Simulation summary

Na3PSe3S in R3c; DFT (r2SCAN); volume: 23.8 Å³/atom
krauskopfite (BaSi2O4(OH)2·2H2O); DFT (r2SCAN); volume: 10.3 Å³/atom [experiment: volume 10.32 Å³/atom (diffraction)]
monoclinic YTi(PO4)2 in C2, #5; r²SCAN+U; bulk modulus: 76 GPa
Hf3Ir2Zn in Cmmm; DFT (r2SCAN); colour CIELAB (L*): 78; colour CIELAB (a*): -2; colour CIELAB (b*): 12; colour CIELAB (C*): 12